When Mg5ZnO6 (P-3m1) (+1.5% biaxial strain in the (0001) plane) is calculated with r²SCAN, the atomic volume is 9.5 A^3/atom. We ran GGA-PBEsol on barium zirconium oxide (Cmmm) and found that its atomic volume is 15.0 A^3/atom. In experiments on BaZrO3 (Pm-3m), the volume is 14.73 Å³/atom (diffraction).